Calculations on cubic perovskite PbSnO3 (Pm-3m) with HSE06@PBE yield a computed band gap of 2.65 eV. As measured, PbSnO3 (Fd-3m) has a band gap of 2.8 eV (powder, UV-vis diffuse reflectance).

Calculations on monoclinic AlTaO4 (P2/c) with GW (G0W0 from PBE) yield a computed band gap of 5.41 eV.

With GW (G0W0 from PBE), we obtain for rhombohedral ordered In0.5Al0.5N (R-3m) (on the lattice of ScAlN2) a computed band gap of 3.25 eV. In the lab, In0.5Al0.5N (alloy, wurtzite, P63mc) shows an optical gap of 2.56 eV (film, sputtered on sapphire, degenerate n-type 10^20-10^21 cm-3, Burstein-Moss shifted).

Calculations on monoclinic NbTi3Si2Ge2 (Pm) with PBE yield a computed band gap of 0.00 eV.

With SCAN, we obtain for tetragonal Sr2TiSnO6 (P4/mmm) (on the lattice of Ba2TiSnO6) a computed band gap of 2.82 eV.

Calculations on TiNF (F-43m) with HSE06 yield a computed band gap of 2.96 eV.

With HSE06, we obtain for trigonal ScGe2SbTe5 (P3m1) (+3% biaxial strain in the (0001) plane) a computed band gap of 0.54 eV.

Calculations on Heusler Rh2MnSn (Fm-3m) with LDA yield a computed band gap of 0.00 eV.

Calculations on trigonal ordered Cd0.5Zn0.5S0.5Se0.5 (P3m1) (-3.6% uniaxial strain along [0001], other dimensions held) with HSE06@PBE yield a computed band gap of 2.51 eV. When Cd0.5Zn0.5S0.5Se0.5 (wurtzite, P63mc) is measured, the band gap is 2.45 eV (film, 300 K, optical transmission).

With HSE06+D3(BJ), we obtain for tetragonal Na4SrSe2F2 (P4/mmm) a computed band gap of 2.29 eV.

Calculations on wurtzite MgTe with GW (G0W0 from PBE) yield a computed band gap of 3.74 eV. In the lab, MgTe (P63mc) shows a band gap of 3.49 eV (β, wurtzite, direct).

Calculations on monoclinic CuP2VSe6 (C2) with rSCAN yield a computed band gap of 0.00 eV.